Calculated properties

With GW (G₀W₀@PBE), we obtain for zirconium hafnium oxide (Zr₃HfO₈) in P-4m2 a computed smallest valence-to-conduction band gap at the same k-point of 5.711 eV.
With PBE0, we obtain for scandium indium aluminum nitride (Sc₃InAl₂N₆) in C2 (-2% axial strain in the [001] direction) a computed energy band gap of 3.13 eV.
Calculations on cobalt palladium silicide (Co₃Pd₂Si₁₀) in C2/m with MACE-MPA-0 (machine-learned potential) yield an elastic constant C44 of 56.79 GPa, a Poisson's ratio from the Hill-averaged bulk and shear moduli of 0.368, a polycrystalline P-wave velocity of 6.776 km s⁻¹, an aggregate shear-wave velocity VS of 3.096 km s⁻¹ and an elastic-constant Debye temperature TD of 429.0 K.
Calculations on CaFe₂PAs in I4mm (-3% axial strain in the [100] direction) with PBEsol yield a DOS within ~0.2 eV of EF of 0.516 states/eV per atom, a ΔE vs. the undeformed cell of 9.276 meV/atom and a uniaxial stress σ (positive in tension) of -6.181 GPa.
Calculations on Re₃Mn₃Sn₂ intermetallic in Pm with PBE (remark: doubtful) yield a formation energy per atom of 0.27 eV/atom.
Calculations on neodymium nickel platinum oxide (Nd₂NiPtO₆) in P2₁/c with PBE+U yield a V/N of 12.4 Å³/atom.
With PET-OMat-S (machine-learned potential), we obtain for scandium ruthenium iron oxide (Sc₂RuFeO₆) in R3 (remark: without LO-TO splitting) a highest Γ-point phonon frequency of 568 cm⁻¹.
With PBEsol, we obtain for magnesium cadmium zinc oxide (Mg₄CdZnO₆) in P2/m a computed energy band gap of 2.63 eV.
Calculations on Pb2HfTiO6 in P4mm (+1.5% biaxial strain in the (100) plane) with PBEsol+U yield a V/N of 13.7 Å³/atom.
Calculations on tetrataenite (NiFe) with PBE yield a net magnetization of 1.68 μB per atom. Experimentally, Fe0.5Ni0.5 (alloy, Fm-3m) has a saturation moment per atom of 1.69 μB (experimental value quoted from Swartzendruber et al.).
With PBEsol, we obtain for dicobalt phosphide in Fm-3m (cell parameters taken from Ir₂P) (remark: doubtful) a DOS within ~0.2 eV of EF of 0.838 states/eV per atom.
With PBE, we obtain for Cs₃BrI₂ in I4/mmm an electron band mass of 0.36 m_0.
Calculations on titanium vanadium carbide (Ti₂VC₃) in Immm ((100)-plane biaxial strain: -0.5%) with PBEsol yield a V/N of 9.4 Å³/atom.
With PBE, we obtain for AlMoCo6 in P-6m2 (+1.6% biaxial strain in the (11-20) plane, other dimensions held) a net magnetization of 0.63 μB per atom.
Calculations on Na4GdSn6 in P63/mmc with PBE+U yield a largest atomic spin magnetic moment of 7.040 μB.
With PBE, we obtain for tetragonal cesium perrhenate in I4₁/amd a V/N of 23.4 Å³/atom.